Computed values

Q: What does PET-OMAD-S (machine-learned potential) give for pyrite-type rhodium diselenide [#205]?
A: The volume per atom is 17.9 Å³/atom.
Measurements on it find a volume of 17.84 Å³/atom (diffraction).

Q: What does PBEsol give for Sn3Si [#44]?
A: The mass per unit volume is 5.196 g cm⁻³, the nearest-neighbor distance averaged over all atoms is 2.604 angstrom, the unit-cell parameter a is 4.404 angstrom, the lattice parameter b is 14.55 angstrom, the unit-cell parameter c is 7.662 angstrom and the average distance between Si and its 4 nearest neighbours is 2.615 angstrom.

Task: estimate the revPBE result for ZnZrO3 (zinc zirconate) [#161] (remark: doubtful: it includes the strain energy of another functional's geometry).
Answer: formation enthalpy -2.48 eV/atom

Q: What does PBEsol give for BiNbO4 (bismuth niobate) [#31]?
A: The theoretical Eg is 2.12 eV.
As measured, BiNbO4 (phase not stated) has a band gap of 3.5 eV.

Q: What does PBEsol give for Ga3AlP2As2(010) surface [#8] (9.8 Å slab)?
A: The surface energy γ is 0.80 J m⁻².

Q: What does PBE give for a zinc-on-aluminum substitution (ZnAl) in Ga3AlPAs3 [#1] (1 out of 4)?
A: The theoretical maximum bandgap in the neighbourhood of the Fermi energy is 0.614 eV and the theoretical E_LUMO − E_HOMO is 0.000 eV.

Q: What does r2SCAN give for HfNb2CN2 [#12]?
A: The average DOS within approximately ±0.4 eV of the Fermi level is 0.353 states/eV per atom.

Task: estimate the r2SCAN result for a neutral Zr vacancy in HfZrTi2N4 [C2/m] (32-atom cell, from the pure elements).
Answer: energy of formation 2.01 eV

Q: What does rVV10 give for an antimony-on-tellurium substitution (SbTe) (site 3 of 4) in WMoTe4 [#164] (1 out of 24)?
A: The substitution energy is 1.03 eV.

Task: estimate the SevenNet-0 (machine-learned potential) result for SnPbS2 [#123].
Answer: volume per atom 26.0 Å³/atom

Q: What does LDA give for Hf2ZrS4Se2 [#8] (remark: doubtful: it includes the strain energy of another functional's geometry)?
A: The mixing enthalpy with respect to C2/m Hf3S4Se2 and C2/m Zr3S4Se2 is 1.271 meV per atom.

Task: estimate the r2SCAN result for a (100) film of CoCu4 (about 7 Å thick ({211} on the underlying cubic axes), with Ag for the outermost Cu).
Answer: average DOS within approximately ±0.2 eV of the Fermi level 0.436 states/eV per atom, spin polarisation near the Fermi level -26.24 % and highest spin magnetic moment among all atomic sites 1.934 Bohr magnetons

Q: What does PET-OMAD-S (machine-learned potential) give for Al2InGa3Sb6 [#157]?
A: The speed of sound (longitudinal, polycrystalline) is 3.970 km s⁻¹, the transverse acoustic velocity vT in polycrystalline form is 2.185 km s⁻¹ and the θD^el is 234.3 K.

Q: What does r2SCAN give for a neutral Cd-on-As antisite in Pd5CdAs [P4/mmm] (28-atom cell, from the pure elements)?
A: The energy of formation is 2.33 eV.

Task: estimate the r2SCAN result for a (10-10)-cut slab of Ti (titanium) (about 13 Å thick, with tantalum in place of the outermost titanium).
Answer: work function Φ 4.02 eV

Q: What does PBE give for NiAg(110) surface [#221] (12.7 Å slab)?
A: The work function Φ is 4.52 eV.

Task: estimate the WC result for InBAsBi(11-20) surface [#160] (6.2 Å slab) (remark: doubtful).
Answer: work function Φ 4.53 eV

Q: What does LAK give for a phosphorus-on-nitrogen substitution (PN) in TaN (tantalum nitride) [#194] (1 out of 18)?
A: The average DOS within approximately ±0.4 eV of the Fermi level is 0.139 states/eV per atom.

Q: What does MACE-MPA-0 (machine-learned potential) give for LiH (lithium hydride) [#225]?
A: The formation enthalpy is -0.47 eV/atom.
In experiments on LiH (Fm-3m), the formation enthalpy is -21.34 kcal/mol, or -0.4627 eV/atom (NaCl type).

Task: estimate the MACE-MPA-0 (machine-learned potential) result for Pb5Se3Te2(100) surface [#12] (12.9 Å slab).
Answer: surface energy γ 0.26 J m⁻²

Task: estimate the PBEsol result for TaNbN2 [#164].
Answer: volume per atom 10.6 Å³/atom

Task: estimate the WC result for Hf3ZrN4 [#139].
Answer: average DOS within approximately ±0.4 eV of the Fermi level 0.309 states/eV per atom

Task: estimate the r²SCAN+rVV10 result for TaMoSe4 [#8] (remark: doubtful: it includes the strain energy of another functional's geometry).
Answer: formation enthalpy -0.83 eV/atom

Task: estimate the MACE-MPA-0 (machine-learned potential) result for YScN2 [#12].
Answer: volume per atom 13.2 Å³/atom

Q: What does PBEsol give for the (11-20) surface of AlB2-type ScB2 [P6/mmm] (7.8 Å film)?
A: The nearest-neighbor distance averaged over all atoms is 1.960 angstrom, the film thickness t from the outermost nuclear positions is 6.411 angstrom and the smallest interatomic separation is 1.625 angstrom.

Q: What does r2SCAN give for In3AlAs2PSb [Amm2]?
A: The volume per atom is 27.9 Å³/atom.

Q: What does LAK give for a neutral missing manganese atom (VMn) in beta-manganese dioxide [#136] (O-rich limit, 24-atom supercell) (remark: doubtful: it includes the strain energy of another functional's geometry)?
A: The energy of formation is 5.21 eV.

Q: What does r2SCAN give for Ga2ScInO6 [#146]?
A: The θD^el is 564.4 K.

Task: estimate the PBEsol result for the (100) surface of TiWNi4 [C2/m] (7.7 Å film).
Answer: work function Φ 5.00 eV

Task: estimate the PBE+D3(BJ) result for a two-dimensional (2D) nanosheet of NbWReS6 [#8] (2-layer slab).
Answer: nearest-neighbor distance averaged over all atoms 2.402 angstrom, distance between the outermost atomic planes 9.275 angstrom and average interlayer spacing 6.054 angstrom

Q: What does PBE give for a neutral Ga vacancy in GaAlP2 [P-4m2] (32-atom cell, from the pure elements) (remark: doubtful: it includes the strain energy of another functional's geometry)?
A: The energy of formation is 4.47 eV.

Q: What does PBE give for the (100) surface of La2SnS5 [Pbam] (4.0 Å film)?
A: The ionization energy is 6.24 eV.